Nd2MoTe4O14 (P-1): calculated and measured properties

Volume. Calculations give 16.12 Å³/atom with DFT (r2SCAN) and 15.64 Å³/atom with r2SCAN+rVV10. In the lab it is 15.83 Å³/atom (293 K, diffraction).